First-principles data

When Ba$_3$H$_5$I (Cmcm, #63) is calculated with r2SCAN+U ΔSCF, scaled to measurement, the estimated energy of the first Ce³⁺ 4f–5d absorption band is 2.91 eV.
We ran r2SCAN on Cr$_3$MnAl$_2$ (P4mm, #99) and found that its elongation of the Wulff polyhedron is 1.02, its flatness of the equilibrium crystal shape is 1, its fraction of the Wulff shape covered by the predominant {hkl} family is 37 %, its mean specific surface energy of the Wulff polyhedron is 1.817 J m⁻², its formation energy of a 5-nanometer particle is 0.052 eV per atom and its ECS sphericity is 0.93.
When the (010) surface of Sc$_2$HfS$_4$ (Cmmm, #65) is calculated with r2SCAN+rVV10, the work function Φ is 4.0 eV.
We ran r2SCAN+rVV10 on hexagonal ZrRuAs and found that its G is 91 GPa and its modulus of elasticity in tension is 238 GPa.
We ran HSE06+D3 on $\mathrm{V_{Se}}^{×}$ in MoSe$_2$ (P6$_3$/mmc, #194) and found that its change in total cell magnetization due to one vacancy is 0.00 μB.
When the (110) surface of Hf2N (P42/mnm) is calculated with r2SCAN (remark: on (110), next to Hf), the dissociation barrier of adsorbed H$_2$ (r2SCAN) is 0.01 eV, the r2SCAN energy of H$_2$ fragments coadsorbed on neighboring sites is -2.35 eV and the r2SCAN saddle-point energy for H$_2$ dissociation is -0.33 eV.
We ran r2SCAN+rVV10 on SrSbO$_2$Cl (Cmcm, #63) and found that its effective mass of electrons is 0.80 m_0.
When the (130) surface of HfTi$_2$O (Cmmm, #65) is calculated with r2SCAN, the work function Φ is 4.4 eV.
When YAg$_7$Al$_5$ (Imm2, #44) is calculated with r2SCAN, the mass density is 7.18 g/cm3, the E$_{hull}$ (compound itself excluded from the hull) is -9 meV per atom, the cohesive energy (E$_{coh}$) is 3.45 eV per atom and the DOS at E$_F$ is 0.31 per eV per atom.
When Li$_2$BaTa$_2$O$_7$ (I4/mmm, #139) is calculated with r2SCAN+rVV10, the E$_f$ is -3.1 eV per atom.
When a dilute Co dopant in IrB$_2$ (Pmmn, #59) is calculated with r2SCAN, the dissolution energy of cobalt is -0.34 eV, the cobalt solution energy E$_{sol}$ at saturation is 0.24 eV and the Co-induced volume change per dopant atom is -4.9 Å3.
We ran r2SCAN on $\mathrm{V_{O}}^{×}$ in double perovskite Ca$_2$MgIrO$_6$ (oxygen chemical potential at its upper limit) and found that its E$_{form}$ is 3.3 eV.
When NaLa2Se3 (P-3m1) is calculated with r2SCAN+rVV10, the magnetic moment is 0.0 μB/atom.
We ran r2SCAN+U on the (101) surface of ScV3O9 (C2/c) and found that its energy of adsorption of H$_2$O at a metal or metalloid ion site is -1.25 eV, its energy of adsorption of NH$_3$ at a metal or metalloid ion site is -1.38 eV and its ΔΔE_ads(H$_2$O − NH$_3$) at a metal/metalloid ion site is 0.13 eV.
When Sm$_3$NS$_3$ (Pnma, #62) is calculated with r2SCAN, the mass density is 5.95 g/cm3 and the E$_{hull}$ (compound itself excluded from the hull) is -3 meV per atom.
When WSi (P4/nmm) is calculated with r2SCAN, the mass density is 12.58 g/cm3, the E$_{hull}$ (compound itself excluded from the hull) is 6 meV per atom, the cohesive energy (E$_{coh}$) is 6.55 eV per atom and the DOS at E$_F$ is 0.19 per eV per atom.
When Al$_7$CrW$_{12}$O$_{48}$ (P1, #1) is calculated with HSE06, the calculated smallest direct gap is 5.03 eV.
We ran r2SCAN on c-Hf$_3$N$_4$ and found that its cell volume per atom is 11 Å³ per atom. When it is measured, the volume is 10.75 Å³/atom (diffraction).
We ran HSE06 on Au$_2$SbS$_2$ (C2/m, #12) and found that its calculated smallest direct gap is 1.62 eV.
We ran r2SCAN on Sc2AgGe2 (P4/mbm) and found that its E$_f$ is -0.7 eV per atom.
We ran r2SCAN+rVV10 on the (001) surface of La$_4$Bi$_2$O (I4/mmm, #139) and found that its surface energy γ is 0.6 J m⁻².
When a dilute Cr dopant in α-Ta$_5$Si$_3$ is calculated with r2SCAN, the dissolution energy of chromium is -0.23 eV, the chromium solution energy E$_{sol}$ at saturation is -0.01 eV and the Cr-induced volume change per dopant atom is -6.4 Å3.
We ran r2SCAN on Cu$_{15}$Au$_4$Ga (P4/mmm, #123) and found that its mass density is 11.72 g/cm3, its E$_{hull}$ (compound itself excluded from the hull) is 5 meV per atom, its cohesive energy (E$_{coh}$) is 3.79 eV per atom and its DOS at E$_F$ is 0.29 per eV per atom.
When double perovskite La$_2$MgSnO$_6$ is calculated with HSE06, the cell volume per atom is 13 Å³ per atom.